At the PET-OMAD-S (machine-learned potential) level, orthorhombic Ag2Se (Cmcm) shows an average volume per atom of 18.1 Å³ per atom. Measurements on Ag2Se (P212121) find a volume of 19.86 Å³/atom (290 K, diffraction).
According to r²SCAN, BeZn2STeSe (C2) has an electron band mass of 0.21 m_0.
According to SevenNet-l3i5 (machine-learned potential), rhombohedral Cd2Ga2O5 (R3m) has a formation enthalpy of -1.35 eV per atom.
According to r²SCAN, tetragonal HfZrIr2As2 (P-4m2) has a crystal density of 11.70 g/cm^3, a mean nearest-neighbor separation of 2.644 Å, an average distance between Zr and its 4 nearest neighbours of 2.652 Å and an average distance between Hf and its 4 nearest neighbours of 2.639 Å.
According to r2SCANh, tetragonal Ga4Al2Sb3As3 (P-4m2) has a calculated Eg of 1.06 eV.
According to MN15-L, NbMo5PtIr (Pmm2) has a DOS within ~0.2 eV of EF of 1.141 states/eV per atom.
At the r²SCAN level, tetragonal TaWN (P4/nmm) shows an out-of-plane (c-axis) ρλ product of 77.08 10⁻¹⁶ Ω m².
At the GGA-PBEsol level, trigonal GaSiCN (P3m1) shows a calculated Eg of 2.85 eV.
According to r²SCAN, monoclinic Fe2Al3Ga (C2) has a lowest optical phonon frequency at Γ (imaginary shown as negative) of 115.3 1/cm.
According to GGA-PBEsol, monoclinic ScYO3 (P2_1/m) has an average volume per atom of 13.8 Å³ per atom.
At the CHGNet 0.3.0 (machine-learned potential) level, D022 TaPd3 (I4/mmm) (biaxially strained by -1.5% in the (001) plane) shows a lowest optical phonon frequency at Γ (imaginary shown as negative) of 65.46 1/cm.
At the GGA-PBEsol level, cubic BeGaB (F-43m) shows an incompressibility of 146 GPa.
At the GGA-PBEsol level, trigonal Ca3SSe2 (P-3m1) (remark: without LO-TO splitting) shows a highest Γ-point phonon frequency of 285 1/cm.
At the r²SCAN level, Ca2PdRh (Fm-3m) shows an average volume per atom of 20.4 Å³ per atom.
According to MACE-MPA-0+D3(BJ) (machine-learned potential), hexagonal Ga2TeS (P6_3mc) (biaxially strained by +2.4% in the (0001) plane) has a lowest optical phonon frequency at Γ (imaginary shown as negative) of 21.87 1/cm.
According to PET-MAD-S 1.6 (machine-learned potential), YGaN2 (P-4m2) (remark: without LO-TO splitting) has a highest Γ-point phonon frequency of 615 1/cm.
At the PET-MAD-S 1.6 (machine-learned potential) level, trigonal TlGeP (P3m1) shows a formation enthalpy of 0.11 eV per atom.
According to PET-MAD-S 1.6 (machine-learned potential), orthorhombic WNb2Al9 (Fmmm) has a lowest optical phonon frequency at Γ (imaginary shown as negative) of 96.56 1/cm.
At the PET-MAD-S 1.6 (machine-learned potential) level, KO3At (R3c) shows a Hill shear modulus of 16.06 GPa, a Hill Young's modulus EH of 42.50 GPa, a c11 of 67.67 GPa, a c12 of 33.31 GPa, a c13 of 26.94 GPa and a c33 of 54.07 GPa.
According to GGA-PBEsol, trigonal Hg3Mg5S5Se3 (P3m1) has a lowest optical phonon frequency at Γ (imaginary shown as negative) of 15.03 1/cm.
At the SCAN+rVV10 level, trigonal V2SiMoC4 (P3m1) (-1.5% equibiaxial strain in (0001), other strain components zero) shows a DOS within ~0.2 eV of EF of 0.422 states/eV per atom, an energy relative to the unstrained structure of 8.222 meV/atom and a mean in-plane stress σ∥ (positive = tensile) of -7.798 GPa.
According to PET-OMAD-S+D3(BJ) (machine-learned potential), rhombohedral TiAs2S6 (R3) has an average volume per atom of 21.0 Å³ per atom.
According to GGA-PBEsol, MgTi2O5 (Cmcm) (on the lattice of MgCr2O5) has a calculated Eg of 2.72 eV. Measurements on unstrained MgTi2O5 (pseudobrookite, Cmcm) find a band gap of 3.4 eV.
At the r²SCAN level, tetragonal FePdCu2 (P4mm) shows an average volume per atom of 12.6 Å³ per atom.